SiZrO4 (Cmmm, orthorhombic); PBEsol; lowest zone-centre optic mode frequency (negative when imaginary): 135.6 cm^-1
Sr2ZrHfO6 (P4/mmm); PBE; volume per atom: 14.4 Å³ per atom
GaTe, 2D slab, -0.75% biaxial strain in its plane; PBE; electron affinity (EA): 3.84 eV
CoAl (C2/m, monoclinic), -1% biaxial strain in the (010) plane; PBE; unit-cell edge length a: 8.390 Å; lattice constant b: 3.890 Å; unit-cell parameter c: 4.906 Å; density: 5.946 g/cm³; mean nearest-neighbour distance: 2.428 Å; distance from cobalt to the closest atom in its first coordination shell: 2.412 Å; vs measured: unstrained Co0.4989Al0.4989 (alloy, B2, Pm-3m): density = 6000 kg/m³ (polycrystal)
Si3P4 (Fd-3m, cubic); r2SCAN (remark: doubtful); electronic DOS in a window of about ±0.4 eV centered on the Fermi energy: 0.263 states/eV per atom
Te (Pm-3m, cubic); PET-OMat-S (machine-learned potential); volume per atom: 32.9 Å³ per atom; vs measured: Te (P3221): volume = 33.77 Å³/atom (diffraction)
rock-salt ScN (Fm-3m), -3% biaxial strain in the (001) plane, other dimensions held; PET-OMat-S (machine-learned potential) (remark: without LO-TO splitting); highest Γ-point phonon frequency: 370 cm^-1; vs measured: ScN (Fm-3m): highest zone-centre phonon = 340.7 cm⁻¹ (film, spectroscopic ellipsometry)
CrHfF6 (Fm-3m, cubic); PBE; density: 4.105 g/cm³; mean nearest-neighbour distance: 2.024 Å; unit-cell edge length a: 8.230 Å; avg. NN distance at the Cr site (6 neighbors): 2.102 Å
Cd4SiS6 (Cc, monoclinic), +1.5% shear strain between [010] and [001]; HSE06@PBE; theoretical smallest direct gap: 2.517 eV; vs measured: unstrained Cd4SiS6 (monoclinic, Cc): band gap = 2.75 eV
SiGe (P-3m1); B3LYP; theoretical smallest direct gap: 1.921 eV
FeB-type LaSi, at 2 GPa; PBEsol; maximum first-shell bond length around lanthanum: 3.235 Å; volume strain εV: -2.567 %
In3Al2P2As3 (R3m, rhombohedral); LDA; electron effective mass m*: 0.06 mₑ
ScIn2N3 (P3m1, trigonal); LDA; lowest zone-centre optic mode frequency (negative when imaginary): 73.02 cm^-1
BaAlBO3F2 (P-62c, hexagonal), -0.5% biaxial strain in the (0001) plane; PBEsol; unit-cell edge length a: 4.854 Å; unit-cell parameter c: 9.376 Å; density: 4.532 g/cm³; mean nearest-neighbour distance: 1.731 Å; distance from oxygen to the closest atom in its first coordination shell: 1.376 Å; maximum first-shell bond length around oxygen: 1.376 Å; vs measured: unstrained BaAlBO3F2 (P-62c): a = 4.888, c = 9.403 Å (single crystal, 296 K, single-crystal X-ray diffraction)
GeSi7C7Sn (P3m1, trigonal), -1% uniaxial strain along [0001]; MACE-MPA-0 (machine-learned potential); volume per atom: 12.1 Å³ per atom
GeSb2Te4 (I-4m2, tetragonal); PBE; density: 6.085 g/cm³; mean nearest-neighbour distance: 3.022 Å; unit-cell edge length a: 6.103 Å; unit-cell parameter c: 12.11 Å; avg. NN distance at the Sb site (6 neighbors): 3.063 Å; vs measured: GeSb2Te4 (stable, layered, R-3m): density = 6.467 g/cm³ (calculated from lattice parameters)
WTa6 (Fmmm, orthorhombic); PET-OMat-S (machine-learned potential); modulus of rigidity (Hill average): 42.30 GPa; Young's modulus (Voigt–Reuss–Hill average): 118.4 GPa; Voigt-Reuss-Hill Poisson ratio ν_VRH: 0.400; polycrystalline longitudinal sound velocity: 3.881 km/s; polycrystalline shear wave velocity: 1.586 km/s; Debye temperature derived from elastic moduli: 204.3 K
MgZnSnO4 (Imma, orthorhombic), at 6 GPa; GLLB-SC (remark: doubtful); hole effective mass mh* harmonically averaged over directions: 1.886 mₑ
Hf2N2O (I4/mmm, tetragonal); optB86b-vdW (remark: doubtful); electron effective mass m*: 0.33 mₑ
TiMoN2 (P4/mmm, tetragonal); SevenNet-l3i5 (machine-learned potential); lowest zone-centre optic mode frequency (negative when imaginary): -157.9 cm^-1
MnBi2Te4, 2D slab, +0.8% biaxial strain in its plane; PBE+U; theoretical VBM–CBM gap: 0.97 eV
Ru (Fm-3m); r2SCAN; electronic DOS in a window of about ±0.4 eV centered on the Fermi energy: 1.069 states/eV per atom
alpha-YAl3; r2SCAN; volume per atom: 19.6 Å³ per atom
CdSn3O4, 2D slab; PW91 (remark: doubtful); electron affinity (EA): 2.77 eV
Ba2CeSnO6 (P4/mmm, tetragonal); MACE-MPA-0 (machine-learned potential); K0: 114 GPa
FePtNi (I4mm, tetragonal); PET-OMat-S (machine-learned potential) (remark: without LO-TO splitting); highest Γ-point phonon frequency: 236 cm^-1
AlH3 (R-3c), +1% uniaxial strain along [0001]; PBE (remark: doubtful); unit-cell edge length a: 4.463 Å; vs measured: unstrained AlH3 (α, R-3c): a = 4.449, c = 11.804 Å
Li2TaNbO6 (Amm2, orthorhombic), +3% biaxial strain in the (100) plane; PBEsol (remark: doubtful); hole effective mass mh* harmonically averaged over directions: 3.776 mₑ
AlTaNbMo3 (Cmm2); PET-OMat-S (machine-learned potential); volume per atom: 16.5 Å³ per atom
HfCu (P-6m2, hexagonal); PBE; electronic DOS in a window of about ±0.2 eV centered on the Fermi energy: 0.989 states/eV per atom; Fermi velocity averaged over the Fermi surface: 3.117 10⁵ m/s
NbAs (I41md); MACE-MPA-0 (machine-learned potential); K0: 177 GPa; vs measured: bulk modulus = 180 GPa (tetragonal, high-pressure XRD)
InGaB2N4 (P-42m, tetragonal); PBE; electron effective mass m*: 0.26 mₑ